DFT results

Q: What does PET-OMat-S (machine-learned potential) give for orthorhombic Ti3VSi8 [Amm2]?
A: The shear modulus (Hill average) is 91.43 GPa, the Young's modulus (Hill average) is 224.0 GPa, the Poisson's ratio (Hill average) is 0.225, the longitudinal speed of sound in a polycrystal is 7.897 km/s, the transverse speed of sound in a polycrystal is 4.706 km/s and the elastic Debye temperature is 642.7 K.

Q: What does WC give for trigonal calcium magnesium nitride [P-3m1]?
A: The shear modulus (Hill average) is 75.22 GPa, the Young's modulus (Hill average) is 180.6 GPa, the elastic constant C11 is 211.5 GPa, the elastic constant C12 is 60.70 GPa and the elastic constant C13 is 51.36 GPa.

Q: What does PET-OMAD-S+D3(BJ) (machine-learned potential) give for monoclinic Mg2ZnCl6 [C2/m]?
A: The shear modulus (Hill average) is 13.89 GPa, the Young's modulus (Hill average) is 35.41 GPa and the Poisson's ratio (Hill average) is 0.274.

Task: estimate the PET-OMAD-S (machine-learned potential) result for In3GaSb2As2 [P-4m2].
Answer: shear modulus (Hill average) 23.18 GPa, Young's modulus (Hill average) 59.98 GPa, elastic constant C11 84.23 GPa, elastic constant C12 22.68 GPa, elastic constant C13 38.48 GPa and elastic constant C33 68.73 GPa

Task: estimate the PET-MAD-S 1.6 (machine-learned potential) result for trigonal InGaNAs [P3m1].
Answer: shear modulus (Hill average) 21.25 GPa, Young's modulus (Hill average) 58.45 GPa, elastic constant C11 84.28 GPa, elastic constant C12 60.80 GPa, elastic constant C13 71.48 GPa and elastic constant C33 179.6 GPa

Task: estimate the PET-OMat-S (machine-learned potential) result for rhombohedral Sn2CGe [R3m].
Answer: shear modulus (Hill average) 29.90 GPa, Young's modulus (Hill average) 77.33 GPa, elastic constant C11 95.90 GPa, elastic constant C12 41.79 GPa, elastic constant C13 40.77 GPa and elastic constant C33 125.2 GPa

Task: estimate the EAM (force field) result for TiTaCo6 [P4/mmm].
Answer: shear modulus (Hill average) 67.95 GPa, Young's modulus (Hill average) 181.6 GPa, elastic constant C11 236.8 GPa, elastic constant C12 167.1 GPa, elastic constant C13 156.9 GPa and elastic constant C33 230.7 GPa

Task: estimate the SevenNet-0 (machine-learned potential) result for L12 Au3Ni.
Answer: shear modulus (Hill average) 14.04 GPa, Young's modulus (Hill average) 40.81 GPa, elastic constant C11 166.4 GPa, elastic constant C12 134.0 GPa, elastic constant C44 12.75 GPa and Poisson's ratio (Hill average) 0.453

Task: estimate the rigid-ion Morse (force field) result for alpha-PbO2-type SnO2 [Pbcn].
Answer: shear modulus (Hill average) 110.4 GPa, Young's modulus (Hill average) 281.5 GPa, energy relative to the rutile structure 21.98 meV/atom, Poisson's ratio (Hill average) 0.275, longitudinal speed of sound in a polycrystal 7.107 km/s and transverse speed of sound in a polycrystal 3.960 km/s
When SnO2 (P42/mnm) is measured, the shear modulus is 98 GPa (polycrystal, ultrasonic), the Young's modulus is 263 GPa (298 K) and the Poisson's ratio is 0.29 (298 K). When SnO2 (cassiterite, P42/mnm) is measured, the transverse speed of sound is 3.4 km/s. When SnO2 (rutile, P42/mnm) is measured, the longitudinal speed of sound is 7.14 km/s (polycrystal).

Q: What does AM05 give for rock-salt indium nitride [Fm-3m]?
A: The shear modulus (Hill average) is 102.3 GPa, the Young's modulus (Hill average) is 257.5 GPa, the elastic constant C11 is 282.6 GPa, the elastic constant C12 is 125.2 GPa and the elastic constant C44 is 122.0 GPa.

Task: estimate the MACE-MPA-0 (machine-learned potential) result for hexagonal ordered W0.375Mo0.625N [P-6m2].
Answer: shear modulus (Hill average) 219.2 GPa, Young's modulus (Hill average) 565.6 GPa, elastic constant C11 723.5 GPa, elastic constant C12 332.0 GPa, elastic constant C13 255.1 GPa and elastic constant C33 914.8 GPa

Task: estimate the EAM (force field) result for Fe3Pt3Pd2Ni4 [Pmm2].
Answer: shear modulus (Hill average) 53.35 GPa, Young's modulus (Hill average) 145.6 GPa, Poisson's ratio (Hill average) 0.364, longitudinal speed of sound in a polycrystal 4.348 km/s, transverse speed of sound in a polycrystal 2.009 km/s and elastic Debye temperature 289.8 K